We ran DFT-HSE06 on Hf2AlN (R-3m) and found that its calculated band gap is 0.00 eV.
When the Ta2Ir2AlSb(110) surface (I-42d, tetragonal) (film thickness 10.7 Å) is calculated with TASK, the calculated band gap is 0.00 eV.
When a (100) film of ZnIn8 (~10 Å slab cut parallel to {110} of the cubic parent structure, with Hg occupying the outermost In sites) is calculated with mTASK, the calculated band gap is 0.00 eV.
When Y2CBr2 (R-3m, rhombohedral) is calculated with r²SCAN+D3(BJ)-ATM, the calculated band gap is 1.17 eV.
When a (111) film of Ir6Al2B (roughly 9 angstroms thick, using the ordered phase's crystallographic axes, outermost aluminum atoms replaced by gallium) is calculated with HSEsol, the calculated band gap is 0.00 eV.
When Y2InGaAl4 (P4/mmm) is calculated with DFT-HSE06, the calculated band gap is 0.00 eV.
We ran optB88-vdW on NaLi5O6 (R32) and found that its calculated band gap is 1.60 eV.
We ran DFT-HSE06 on the YTaO4(100) surface (Pmn21, orthorhombic) (film thickness 10.6 Å) (remark: doubtful: the cells may differ in a second way, such as a distortion that only some of them made, so their differences needn't come from the stated change) and found that its calculated band gap is 4.44 eV. Measurements on bulk YTaO4 (P2/c) find a band gap of 5.1 eV (powder, absorption edge and luminescence excitation).
When the Ti2TaNbN4(100) surface (I4/mmm, tetragonal) (film thickness 4.3 Å) is calculated with HSEsol, the calculated band gap is 0.00 eV.
We ran DFT-PBEsol on the Ni8SnAs2(100) surface (P-1, triclinic) (film thickness 12.3 Å) and found that its calculated band gap is 0.00 eV.
We ran DFT-HSE06 on AuSn5P4 (I4/mmm, tetragonal) and found that its calculated band gap is 0.00 eV.
We ran DFT-HSE06 on the NbMoO4(100) surface (I-4m2, tetragonal) (film thickness 6.0 Å) and found that its calculated band gap is 0.00 eV.